Formula & Symmetry & Case & experimental value & Functional & Remark & Result \\
\hline
GaSc2Al2N5 & C2 & - & - & PET-MAD-S 1.6 (machine-learned potential) & - & formation energy from the elements -1.49 eV atom⁻¹ \\
rhombohedral Cu₃TaSe₃Te & R3m, rhombohedral & - & - & hybrid DFT (HSE06) & - & computed E_gap 2.18 eV \\
cubic FeIr₇ & Fm3̄m, cubic & - & - & BEEF-vdW & not the ground state; doubtful & density of electronic states g(E) within roughly 0.2 eV on either side of the Fermi level 0.983 states/eV per atom \\
trigonal Cd₅SnS₄Te₂ & P3m1, trigonal & - & - & hybrid DFT (HSE06) & - & volume 30.0 Å³ per atom \\
cubic Zn₆TiO₈ & Fm3̄m, cubic & - & - & MS0 & - & reciprocal of the direction-averaged inverse hole effective mass 0.868 m0 \\
Ti2Co & I4/mcm & - & Ti2Co (Fd-3m): volume = 12.70 Å³/atom (diffraction) & DFT (PBEsol) & - & volume 14.3 Å³ per atom \\
roquesite (CuInS₂) & - & (001) plane strained biaxially by -1.5% & unstrained CuInS2 (chalcopyrite, I-42d): thermal conductivity = 0.037 W/(cm K) & PET-MAD-S 1.6 (machine-learned potential) & - & average lattice thermal conductivity at 300 K 6.727 W/mK; lattice thermal conductivity perpendicular to the c axis at 300 K 6.338 W/mK; κL along the c axis at 300 K 7.503 W/mK; orientation-averaged phonon thermal conductivity at 300 K for isotopically pure material 6.746 W/mK \\
cubic CaIn₃ & Pm3̄m, cubic & - & - & PBEsol+D3(BJ) & - & volume 23.4 Å³ per atom \\
orthorhombic Au₂ZnSiS₄ & Pmn2₁, orthorhombic & (001) plane strained biaxially by -2.4% & - & DFT (PBEsol) & - & strain energy per atom 3.917 meV atom⁻¹; mean in-plane stress (negative in compression) -1.337 GPa \\
trigonal Ga₃AlN₄ & P3m1, trigonal & (0001) plane strained biaxially by -2.4% & Ga3AlN4 (alloy, P63mc): band gap = 3.95 eV (film, 106 nm, 300 K, spectroscopic ellipsometry) & vdW-DF3-opt2 & - & computed direct band gap 2.264 eV \\
tetragonal CaNbO₃ & I4/mcm, tetragonal & - & - & DFT (LDA) & - & density of electronic states g(E) within roughly 0.4 eV on either side of the Fermi level 0.313 states/eV per atom \\
rhombohedral CdInAsTe & R3m, rhombohedral & - & - & PET-OMat-S (machine-learned potential) & - & GH 16.72 GPa; Young's modulus (Voigt–Reuss–Hill average) 43.98 GPa; second-order elastic constant C11 65.58 GPa; second-order elastic constant C12 26.42 GPa; second-order elastic constant C13 25.13 GPa; second-order elastic constant C33 73.17 GPa \\
orthorhombic Al₃GaSb₂Bi₂ & Fmm2, orthorhombic & ε_[010] = -2%, uniaxial & - & hybrid DFT (HSE06) & - & d_max from Al to its first coordination shell 2.731 angstrom; average transverse strain 0.474 % \\
Pb4ZnSe2Te3 & R3m & on the lattice of Pb4CdSe2Te3 & - & DFT (r2SCAN) & - & lowest optical-branch frequency at the BZ center (negative for an imaginary mode) -32.21 cm^-1 \\
tetragonal BeAg₂TiSe₄ & I4̄2m, tetragonal & - & - & SevenNet-l3i5 (machine-learned potential) & - & second-order elastic constant C44 12.05 GPa; Poisson's ratio (Voigt–Reuss–Hill average) 0.402; speed of sound (longitudinal, polycrystalline) 3.627 km s⁻¹; transverse wave speed cT in a polycrystalline solid 1.470 km s⁻¹; Debye temperature from elastic wave velocities 171.4 K \\
monoclinic SrIn₂O₄ & P2₁/m, monoclinic & - & SrIn2O4 (Pnma): static permittivity = 12.3 (polycrystal, 96.5% dense, microwave dielectric measurement) & DFT (PBEsol) & - & total (electronic + ionic) dielectric constant 13.0 \\